We ran PET-MAD-S 1.6+D3(BJ) (machine-learned potential) on CaCdF2I2 [R-3m] and found that its heat of formation is -1.94 eV atom⁻¹.
We ran PBE0@PBE on SrZrO3 [Pnma] (-2% uniaxial strain along [010]) and found that its calculated electronic band gap is 6.44 eV.
We ran PBEsol on InSc2AlS6 [R3] and found that its hole conductivity effective mass (directional harmonic mean) is 1.123 m_0.
We ran PBE on PdNiSi2 [P21/m] (on the lattice of PdNiGe2) and found that its electronic DOS in a window of about ±0.2 eV centered on the Fermi energy is 0.366 states/eV per atom.
We ran PBE on InB3N4 [P3m1] and found that its electronic DOS in a window of about ±0.2 eV centered on the Fermi energy is 0.164 states/eV per atom.
When Mn3Sn [P63/mmc] (spins ferromagnetic) is calculated with PBE (remark: doubtful: it includes the strain energy of another functional's geometry), the heat of formation is 0.14 eV atom⁻¹.
When Y6InGaN8 [C2/m] (-1.6% uniaxial strain along [010]) is calculated with MACE-MPA-0 (machine-learned potential), the strain energy E_s is 2.224 meV atom⁻¹ and the uniaxial stress (+ tensile, − compressive) is -3.291 GPa.
We ran MACE-MPA-0 (machine-learned potential) on Sb2Ba2CuO6 [I4/mmm] and found that its heat of formation is -1.66 eV atom⁻¹.
When SnPSe3 [C2/m] is calculated with HSE06@PBE, the calculated electronic band gap is 0.78 eV. Experiment gives SnPSe3 (Pc) a band gap of 2.0 eV (77 K).
We ran PBE on HfZrS4 [I-4m2] and found that its V/N is 24.3 Å³/atom.
When Hf2AuAl3 [R-3m] (+1.2% biaxial strain in the (11-20) plane) is calculated with LDA, the lattice parameter a is 5.280 Å, the lattice constant c is 12.73 Å, the ρ is 10.39 g/cm³, the mean nearest-neighbour (NN) spacing is 2.750 Å, the minimum distance from Hf to its nearest neighbors is 3.037 Å and the longest Hf–neighbour distance in the first coordination sphere is 3.265 Å.
When TiSiO4 [Cmmm] is calculated with WC, the lowest zone-center optical phonon frequency (negative if imaginary) is 118.2 1/cm.
We ran PBE on a two-dimensional structure of Ga3Te2Se (+3% biaxial strain in its plane) (remark: doubtful) and found that its ionisation energy is 5.31 eV.
When Na2Ga2Se3Te [R3m] is calculated with optB88-vdW (remark: doubtful: it includes the strain energy of another functional's geometry), the heat of formation is -0.24 eV atom⁻¹.
We ran PBEsol on Pt2NiAg2Cu7 [Pmmm] and found that its lattice parameter a is 3.614 Å, its lattice parameter b is 3.794 Å, its lattice constant c is 11.20 Å, its ρ is 11.99 g/cm³, its mean nearest-neighbour (NN) spacing is 2.560 Å and its minimum distance from Ag to its nearest neighbors is 2.578 Å.
When PtPdSi [Pm] is calculated with SevenNet-l3i5 (machine-learned potential), the lowest zone-center optical phonon frequency (negative if imaginary) is 43.85 1/cm.